| compound | space group | case | experiment | functional | remark | result |
|---|---|---|---|---|---|---|
| orthorhombic CrFe | Pmma, No. 51 | - | - | PBEsol+DMFT | - | largest persistent d-electron local moment in the paramagnet 0.368 μ_B; largest instantaneous d-shell moment m$_{inst}$ 2.040 μ_B; QP mass enhancement 1.476 |
| monoclinic C$_{10}$H$_{2}$Cl$_{2}$O$_{2}$S$_{2}$ | C2/c, No. 15 | - | - | r2SCAN+D3(BJ) | - | mean distance between the Cl site and its first-shell neighbors 1.704 angstrom |
| tetragonal FeHf$_{2}$Ga$_{2}$ | P4/mbm, No. 127 | - | - | DFT (r2SCAN) | - | density 10.81 g/cm³; mean nearest-neighbour (NN) spacing 2.572 angstrom; a 6.546 angstrom; unit-cell edge length c 3.961 angstrom; avg. NN distance at the Hf site (6 neighbors) 2.778 angstrom |
| trigonal AlPSiS | P3m1, No. 156 | - | - | rSCAN | - | electron effective mass m* 0.56 m0 |
| triclinic C$_{52}$H$_{46}$O$_{4}$ | P-1, No. 2 | 4 GPa | - | SG4 | - | computed E$_{g}$ 1.7 eV |
| tetragonal Au$_{5}$Cu$_{3}$ | P4/mmm, No. 123 | - | - | MACE-MPA-0 (machine-learned potential) | - | second-order elastic constant C$_{44}$ 44.74 GPa; ν$_{VRH}$ 0.400; longitudinal acoustic velocity (polycrystalline average) 3.313 km s⁻¹; transverse elastic wave velocity in the polycrystal 1.351 km s⁻¹; elastic-constant Debye temperature T$_{D}$ 181.1 K |
| monoclinic CuGeSiP$_{3}$ | Cm, No. 8 | (100)-plane biaxial strain: -1.5% | - | DFT (r2SCAN) | - | largest Ge–ligand distance in the first coordination shell 2.418 angstrom; strain along the (100) plane normal 0.940 % |
| rhombohedral Zr$_{2}$IrCo | R-3m, No. 166 | - | - | MACE-MPA-0 (machine-learned potential) | - | bulk modulus B$_{0}$ 159 GPa |
| Cu2Sb-type MnAlGe | P4/nmm | - | a = 3.91, c = 5.943 Å (tetragonal, X-ray diffraction), density 5.65 g/cm³ (tetragonal) | DFT (PBEsol) | - | a 3.849 angstrom; unit-cell edge length c 5.825 angstrom; density 5.949 g/cm³; mean nearest-neighbour (NN) spacing 2.506 angstrom |
| CrAs2 | P63/mmc | - | - | DFT-LDA | - | volume per atom 16 Å³ per atom |
| rhombohedral double perovskite Ba$_{2}$BiSbO$_{6}$ | - | (0001)-plane biaxial strain: +0.5% | unstrained Ba2BiSbO6 (R-3): volume 15.66 Å³/atom (diffraction) | DFT (PBEsol) | - | volume per atom 16 Å³ per atom |
| Ba2Lu2Se5 | Ima2 | - | - | SevenNet-0 (machine-learned potential) | - | G$_{H}$ 14.20 GPa; E$_{VRH}$ 37.93 GPa; ν$_{VRH}$ 0.336; longitudinal acoustic velocity (polycrystalline average) 3.208 km s⁻¹; transverse elastic wave velocity in the polycrystal 1.596 km s⁻¹; elastic-constant Debye temperature T$_{D}$ 165.0 K |
| tetragonal ordered In$_{0.8}$Ga$_{0.2}$N | I-4, No. 82 | (001)-plane biaxial strain: -1.2% | In0.8Ga0.2N (alloy, P63mc): band gap 0.98 eV (film, 10 K, photoluminescence) | hybrid DFT (HSE06) | - | computed E$_{g}$ 0.9 eV |
| trigonal WMo$_{2}$S$_{2}$Se$_{2}$Te$_{2}$ | P3m1, No. 156 | (0001)-plane biaxial strain: -3% | - | PET-OMat-S+D3(BJ) (machine-learned potential) | - | volume per atom 20 Å³ per atom |
| monoclinic Y$_{8}$CoAg$_{2}$ | C2/m, No. 12 | [001] axis strained uniaxially by +1.5% | - | DFT (PBEsol) | - | density of states within about 0.4 eV of the Fermi energy 0.981 states/eV per atom; E$_{strain}$ 1.030 meV per atom; σ (uniaxial, tension positive) 0.859 GPa |
| orthorhombic Zn$_{6}$Hg$_{2}$S$_{6}$TeSe | Imm2, No. 44 | (001)-plane biaxial strain: +1.6% | - | Stillinger-Weber (force field) | - | E$_{strain}$ 3.572 meV per atom; avg. in-plane stress (+ = tension) 1.573 GPa |
| Sc2Nb6AsP3 | Amm2 | - | - | DFT (r2SCAN) | - | density of states within about 0.4 eV of the Fermi energy 0.476 states/eV per atom |
| hexagonal Co$_{3}$Ni | P-6m2, No. 187 | 8 GPa | - | DFT (PBEsol) | - | volume per atom 10 Å³ per atom |
| orthorhombic WAg$_{2}$Co | Cmcm, No. 63 | - | - | MACE-MPA-0 (machine-learned potential) | - | enthalpy of formation 0.6 eV per atom |
| rhombohedral Ni$_{2}$CoAl$_{4}$ | R-3m, No. 166 | - | - | MACE-MPA-0 (machine-learned potential) | doubtful: it relaxed to a cell whose proportions differ from the given one's by over 8% | volume per atom 15 Å³ per atom |
| Sr2Rh2Fe | Immm | - | - | PET-OMat-S (machine-learned potential) | not the ground state | bulk modulus B$_{0}$ 61 GPa |
| orthorhombic Cd$_{6}$MgZnS$_{6}$Se$_{2}$ | Fmm2, No. 42 | (010)-plane biaxial strain: +2.4% | - | DFT (r2SCAN) | - | harmonic average of the effective mass of holes over crystal directions 0.404 m0; E$_{strain}$ 7.774 meV per atom; avg. in-plane stress (+ = tension) 2.211 GPa |
| monoclinic Hf$_{3}$VN | C2/m, No. 12 | - | - | PBEsol+DMFT | - | largest persistent d-electron local moment in the paramagnet 0.273 μ_B; largest instantaneous d-shell moment m$_{inst}$ 1.861 μ_B; QP mass enhancement 1.138 |
| NbWMn4 | P-3m1, No. 164 | - | - | MACE-MPA-0 (machine-learned potential) | without LO-TO splitting | top zone-centre optical mode 257 1/cm |
| orthorhombic C$_{2}$H$_{6}$Cl$_{5}$SeTa | Cmc2$_{1}$, No. 36 | strained +3.38% in shear between [001] and [100] | - | DFT (r2SCAN) | - | computed E$_{g}$ 2.5 eV |
| TiPt2S2Se4 | P-3m1 | +1% biaxial strain in the (0001) plane | - | vdW-DF-cx | - | density of states within about 0.2 eV of the Fermi energy 0.333 states/eV per atom; E$_{strain}$ 1.715 meV per atom; avg. in-plane stress (+ = tension) 1.410 GPa |
| rhombohedral RhSn | R-3m, No. 166 | - | RhSn (P213): volume 16.92 Å³/atom (diffraction) | PET-MAD-S 1.6 (machine-learned potential) | - | volume per atom 18 Å³ per atom |
| trigonal ZrV$_{2}$Se$_{6}$ | P-31m, No. 162 | - | - | rev-vdW-DF2 | - | volume per atom 22 Å³ per atom |
| B2 NiAl | Pm-3m | - | - | LDA (VWN) | - | density of states within about 0.2 eV of the Fermi energy 0.409 states/eV per atom; Fermi-surface average of v$_{F}$ 7.439 10⁵ m/s |
| Pb3SnZnTe5 | R3m | - | - | MACE-MPA-0 (machine-learned potential) | - | enthalpy of formation -0.3 eV per atom |
| tetragonal VMoF$_{6}$ | I4/mmm, No. 139 | - | - | N12 | - | density of states within about 0.4 eV of the Fermi energy 0.484 states/eV per atom; spin polarization around the Fermi energy 95.59 %; maximum spin magnetic moment on a single atom 2.194 μ_B |
| trigonal Fe$_{2}$Co$_{3}$Sn | P-3m1, No. 164 | - | - | DFT (PBEsol) | - | magnetization M 1.7 μ_B/atom |